Crystal	Symmetry	Theory	Theoretical bandgap [eV]	experimental value
vacancy-ordered double perovskite Cs2PtCl6	Fm-3m	HSE06@PBE	3.41	optical gap = 2.16 eV (powder)